DFT results

When ordered Hf₀.₂₅Ti₀.₇₅O₂ [P2, monoclinic] (uniaxially strained by -1% along [001]) is calculated with MACE-MPA-0 (machine-learned potential), the strain energy is 0.812 meV/atom and the axial stress under uniaxial loading (tensile positive) is -2.360 GPa.
We ran CHGNet 0.3.0 (machine-learned potential) on Sr2HfTiO6 [I4/m] (-1.5% biaxial strain in the (001) plane) and found that its V/N is 13 Å³/atom.
When ordered Hf₀.₂Ti₀.₈Se₂ [P3̄m1, trigonal] ((0001) in-plane biaxial strain of +2.4%) is calculated with PW91, the density of states within about 0.4 eV of the Fermi energy is 0.292 states/eV per atom.
Experiment gives GaAs (F-43m) a band gap of 1.43 eV (sphalerite, at Γ). When ZB GaAs is calculated with hybrid DFT (HSE06), the calculated minimum direct band gap is 1.135 eV.
When ordered PbS₀.₄Te₀.₆ [I4/mmm, tetragonal] is calculated with DFT-PBEsol, the V/N is 31 Å³/atom.
We ran PBE0@PBE on ordered Si₀.₅Ge₀.₅O₂ [I4₁md, tetragonal] and found that its calculated band-gap energy is 5.9 eV.
We ran RPBE on a free-standing 2D crystal of SnZrSe₄ and found that its vacuum work function is 5.7 eV.
We ran rev-vdW-DF2 on PtHfS₄ [P2/m, monoclinic] ((100) in-plane biaxial strain of -2.4%) and found that its unit cell dimension a is 5.862 Å, its lattice parameter b is 3.521 Å, its lattice constant c is 5.768 Å, its density ρ is 7.005 g cm⁻³, its average nearest-neighbor distance is 2.444 Å and its shortest bond length from Pt to its first coordination sphere is 2.416 Å.
We ran PET-OMat-S (machine-learned potential) on Cu4SnN4 [P-43m] and found that its formation energy is 0.7 eV/atom.
We ran PET-OMat-S (machine-learned potential) on ordered Sn₀.₀₆₂₅Ge₀.₀₆₂₅Si₀.₈₇₅ [P4̄2m, tetragonal] (remark: without LO-TO splitting) and found that its maximum zone-center phonon frequency (no LO-TO splitting) is 487 cm-1.
We ran DFT-PBE on Zr3N2O3 [Cmc21] (-0.75% biaxial strain in the (001) plane) and found that its V/N is 14 Å³/atom.
We ran RPBE on AlRuLa₂O₆ [P4/mmm, tetragonal] (remark: doubtful) and found that its net spin moment is 0.1 μB per atom.
When cubic Ag₂O [Pn3̄m, cubic] ((001) in-plane biaxial strain of -2.4%) is calculated with DFT-PBEsol, the strain energy is 0.161 meV/atom and the mean in-plane stress σ_∥ (positive = tensile) is -0.108 GPa.
Measurements on Au (Fm-3m) find a volume of 16.96 Å³/atom (diffraction). When 4H-Au [P63/mmc] is calculated with PET-OMat-S (machine-learned potential), the V/N is 18 Å³/atom.
When ReMo₂TaS₈ [Imm2, orthorhombic] is calculated with PBE+D3(BJ), the calculated band-gap energy is 0.6 eV.
We ran DFT-PBE on fluorite-type PtSn2 [Fm-3m] and found that its density of states within about 0.2 eV of the Fermi energy is 0.356 states/eV per atom, its average Fermi velocity is 9.087 10⁵ m/s, its orientationally averaged unscreened plasma frequency is 5.860 eV and its mean ρ_0 × λ over crystal directions is 13.95 10⁻¹⁶ Ω m².
When LuYO₃ [P3m1, trigonal] (lattice fixed to that of LaLuO₃) is calculated with hybrid DFT (HSE06), the calculated minimum direct band gap is 5.389 eV.
When CuZr₃ [Pm3̄m, cubic] (uniaxially strained by -1.5% along [111]) is calculated with PET-OMat-S (machine-learned potential), the strain energy is 1.191 meV/atom and the axial stress under uniaxial loading (tensile positive) is -1.306 GPa.
When ordered In₀.₂₅Ga₀.₇₅Se [P3m1, trigonal] ((0001) in-plane biaxial strain of -1.5%) is calculated with PBE+D3(BJ), the V/N is 25 Å³/atom.
We ran SevenNet-l3i5 (machine-learned potential) on Sc2InN3 [Immm] (-2.4% uniaxial strain along [100]) and found that its strain energy is 6.585 meV/atom and its axial stress under uniaxial loading (tensile positive) is -7.362 GPa.
When Pd₂Ni₄FeMn [P4̄m2, tetragonal] is calculated with PET-OMat-S (machine-learned potential) (remark: without LO-TO splitting), the maximum zone-center phonon frequency (no LO-TO splitting) is 255 cm-1.
We ran rSCAN on GeSiCSn [R3m, rhombohedral] (uniaxially strained by +2% along [0001]) and found that its density of states within about 0.2 eV of the Fermi energy is 0.033 states/eV per atom.
When SnPbAs₂ [P6̄m2, hexagonal] is calculated with PET-MAD-S 1.6 (machine-learned potential), the lowest zone-centre optic mode frequency (negative when imaginary) is -47.56 cm-1.
When cubic PbCsBr₃ (strained +2.25% in shear between [001] and [110]) is calculated with HSEsol, the calculated band-gap energy is 2.3 eV.
We ran DFT (r2SCAN) on Fe₃C [Pnma, orthorhombic] and found that its density of states within about 0.4 eV of the Fermi energy is 0.579 states/eV per atom, its spin polarization P close to the Fermi level is -40.11 % and its largest single-site spin moment (m_max) is 2.306 μB.
We ran PET-OMAD-S (machine-learned potential) on InGaN2 [P3m1] and found that its V/N is 13 Å³/atom.
When Ga₃As₂Sb [I4̄m2, tetragonal] is calculated with DFT (r2SCAN), the V/N is 25 Å³/atom.
We ran DFT-PBEsol on Tl6SiGeF14 [Cmmm] (at 1.5 GPa) and found that its calculated band-gap energy is 3.4 eV.
When TiZr₂HfO₈ [I4̄2m, tetragonal] (uniaxially strained by +0.8% along [001]) is calculated with DFT (r2SCAN), the hole eff. mass (directional harmonic avg.) is 1.732 m₀.
We ran DFT-PBE on SnZnCu₂O₄ [P3̄m1, trigonal] (remark: doubtful: the smearing may have much effect on the result) and found that its net spin moment is 0.0 μB per atom.
We ran DFT (r2SCAN) on NiTiSi₄ [P2/c, monoclinic] and found that its density of states within about 0.4 eV of the Fermi energy is 0.317 states/eV per atom.
Experimentally, Se (P3121) has a volume of 26.10 Å³/atom (diffraction). We ran PBEsol+D3(BJ) on Se [P3₁21, trigonal] and found that its V/N is 22 Å³/atom.